First-principles data

Formula, Space group, System, Functional, Remark, Result, measured
LaTiAu₂Ga, "I4̄m2, no. 119", -, HISS, -, bulk modulus 103 GPa, -
Sr₂Ca₂P₂S, "I4/mmm, no. 139", -, r2SCAN-L, -, volume 28.8 Å³/atom, -
VPd2Ag, P4/mmm, -, DFT-LDA, -, energy of formation -0.19 eV/atom, -
Mg₂Cu₃Bi, "R3̄m, no. 166", -, r²SCAN, -, lowest optical phonon at the zone centre (negative if imaginary) 67.89 cm⁻¹, -
ordered Zr₀.₅Ti₀.₅SiO₄, "I4̄m2, no. 119", -, r²SCAN, -, highest zone-centre vibration of the computed cell 1063 cm⁻¹; energy of mixing from ZrSiO4 and TiSiO4 in the I41/amd structure 23.13 meV/atom, -
CuHg2GaSe4, I-42m, -, N12, -, lowest optical phonon at the zone centre (negative if imaginary) 35.70 cm⁻¹, -
rock-salt InN, Fm-3m, -, TM, -, volume 12.6 Å³/atom, InN (P63mc): volume 15.39 Å³/atom (diffraction)
ZnMoN2, P63/mmc, -, GGA-PBEsol, -, shear modulus (Hill average) 114.2 GPa; Young's modulus (Hill average) 301.3 GPa; elastic constant C11 532.8 GPa; elastic constant C12 202.3 GPa; elastic constant C13 139.0 GPa, -
NiAs-type scandium monotelluride, -, "+3% uniaxial strain along [11-20], other dimensions held", DFT-LDA, doubtful, mean Fermi velocity 3.008 10⁵ m/s, -
CsKCaH₄, "I4mm, no. 107", -, PBEsol+D3(BJ), -, hole mass (harmonic mean over directions) 1.020 m_e; shear modulus (Hill average) 12.48 GPa; Young's modulus (Hill average) 31.04 GPa; elastic constant C11 46.88 GPa; elastic constant C12 8.16 GPa, -
Sc₃PtZn₂, "P3̄m1, no. 164", -, PET-OMat-S (machine-learned potential), -, energy of formation -0.70 eV/atom, -
CaZn₃O₄, "Amm2, no. 38", -, GGA-PBEsol, -, bulk modulus 111 GPa, -
Cd₂MnICl₅, "Cm, no. 8", -, rVV10, doubtful, hole mass (harmonic mean over directions) 1.260 m_e, -
MgPtPdGe, Pmmm, -, HSE, doubtful: it includes the strain energy of another functional's geometry, energy of formation -0.69 eV/atom, -
gallium monoxide (GaO), "Immm, no. 71", -, SCAN, -, volume 13.4 Å³/atom, -
BaSe₂S, "P4̄2₁m, no. 113", "-3% uniaxial strain along [100], other dimensions held", GGA-PBEsol, -, "energy relative to the unstrained cell 4.451 meV/atom; uniaxial stress, positive in tension -1.815 GPa", -
RbB₂NbO₆, "R3̄, no. 148", -, MACE-MPA-0 (machine-learned potential), doubtful, bulk modulus 58 GPa, -
WC-type niobium nitride, "P6̄m2, no. 187", -, HSE, -, computed band gap 0.00 eV, "NbN (Fm-3m): band gap 0 eV (a metal, no gap)"
RuCoGa₂, "C2/m, no. 12", -, SOGGA11, -, computed band gap 0.00 eV, -
cubic boron arsenide, "F4̄3m, no. 216", "+3% uniaxial strain along [001], other dimensions held", HISS, -, lowest optical phonon at the zone centre (negative if imaginary) 719.6 cm⁻¹, -
LiZnInSe₃, "P1, no. 1", -, r²SCAN, -, computed band gap 1.77 eV, -
Hg₅MgS₄Te₂, "P3m1, no. 156", -, MACE-MPA-0 (machine-learned potential), -, bulk modulus 41 GPa, -
LaAgMgCd₄, "P4/mmm, no. 123", -, HSE, -, energy of formation -0.18 eV/atom, -
ordered YSc₀.₅Al₀.₅N₂, "R3m, no. 160", -, GGA-PBEsol, without LO-TO splitting, top optical phonon 637 cm-1, -
In₃AsS₃, "Cm, no. 8", -, r²SCAN, -, volume 28.1 Å³/atom, -
PtPd₂Ga, "Fmmm, no. 69", -, HSE, -, volume 14.8 Å³/atom, -
15R-silicon carbide, -, -0.8% uniaxial strain along [11-20], r²SCAN, without LO-TO splitting, top optical phonon 949 cm-1, "unstrained SiC (15R, R3m): highest zone-centre phonon 965 cm⁻¹ (Raman)"
CdAl₄O₇, "C2/c, no. 15", -, r²SCAN, -, density 3.780 g/cm³; mean distance to the nearest neighbour 1.791 Å; lattice constant a 12.63 Å; lattice constant b 8.854 Å; lattice constant c 5.416 Å; β of the conventional cell 105.4 °, -
TiNbGe4, F222, -, HSE, -, computed band gap 0.00 eV, -
B2 LuZn, Pm-3m, -, rev-vdW-DF2, -, density of states within about 0.2 eV of the Fermi level 0.863 states/eV per atom; mean Fermi velocity 3.961 10⁵ m/s; shear modulus (Hill average) 38.36 GPa; Young's modulus (Hill average) 97.29 GPa; elastic constant C11 100.2 GPa; elastic constant C12 54.79 GPa, -
MgPb2Sn2Se5, R3m, on the lattice of MgCd2Sn2Se5, r²SCAN, -, lowest optical phonon at the zone centre (negative if imaginary) 43.93 cm⁻¹, -
alpha-PbO2-type germania, -, +3% shear strain between [010] and [100], r²SCAN, -, mean distance to the nearest neighbour 1.860 Å; shortest distance from O to its first shell of neighbours 1.856 Å; longest distance from O to its first shell of neighbours 1.967 Å, -